Computed values

PdAu2Cl4 (I4/m, No. 87)
functional: DFT-HSE06
computed band gap Eg: 1.13 eV

LaCeTaO6 (P321, No. 150)
functional: DD-r2SCANH with spin-orbit coupling
computed band gap Eg: 4.23 eV

BaAuHSe (R3m, No. 160)
functional: DFT-HSE06
computed band gap Eg: 3.50 eV

beta-Zn2(SeO3)Cl2
functional: DFT-HSE06
computed band gap Eg: 5.67 eV

rhombohedral Ba2BiTaO6
functional: an optimally tuned hybrid with spin-orbit coupling
computed band gap Eg: 3.36 eV
measured: Ba2BiTaO6 (R-3): band gap 3.2 eV (film, 40 nm, optical absorption)

LiBC2 (Cmcm, No. 63)
functional: DFT-HSE06
computed band gap Eg: 1.14 eV

AgYTe2 (P-421m)
functional: DFT-PBE
computed band gap Eg: 0.89 eV

MoGe (P213)
functional: DFT-r2SCAN
computed band gap Eg: 0.00 eV

Zn2GeSe4 (P-42m, No. 111)
functional: DFT-HSE06
computed band gap Eg: 1.67 eV

PbIn2Te4 (R-3m)
functional: DFT-HSE06
computed band gap Eg: 0.00 eV

CsClF (I4/mmm, No. 139)
functional: DD-RSH-CAM with spin-orbit coupling
computed band gap Eg: 7.39 eV

Li4CdSb2 (R3m)
functional: DFT-HSE06
computed band gap Eg: 1.04 eV

HgZn(SCN)4 (I-4, No. 82)
functional: DD-r2SCANH with spin-orbit coupling
computed band gap Eg: 4.86 eV

YTiNbO6 (P2_1/c, No. 14)
functional: DFT (LDA)
computed band gap Eg: 3.16 eV

zircon-type NbBO4
functional: r2SCAN+D4
computed band gap Eg: 3.14 eV

Pb2ZrTiO6 (P4mm, No. 99)
functional: DFT-HSE06
computed band gap Eg: 3.47 eV

Nb2O4(TeO3) (C2)
functional: r2SCAN+D4
computed band gap Eg: 2.86 eV

Ca2(CO3)F2 (Pbcn, No. 60)
functional: DFT-HSE06
computed band gap Eg: 7.39 eV

MgPd2Sn (Fm-3m)
functional: DFT-PBEsol
computed band gap Eg: 0.00 eV

ThNF (R-3m, No. 166)
functional: DFT-HSE06
computed band gap Eg: 3.29 eV
measured: band gap 3.0 eV (approximate experimental value)

SmInSe2 (R-3m, No. 166)
functional: DFT-HSE06
remark: 4f levels left out
computed band gap Eg: 0.98 eV

BiTeBr (Pnma, No. 62)
functional: r2SCAN+rVV10
computed band gap Eg: 1.46 eV
measured: BiTeBr (polar trigonal layered, P3m1): band gap 0.6 eV (optical spectroscopy)

Rb2KH2(BH4) (P3m1, No. 156)
functional: DFT-HSE06
computed band gap Eg: 4.54 eV

matlockite-type SrClF (P4/nmm, No. 129)
functional: DFT-HSE06
computed band gap Eg: 7.36 eV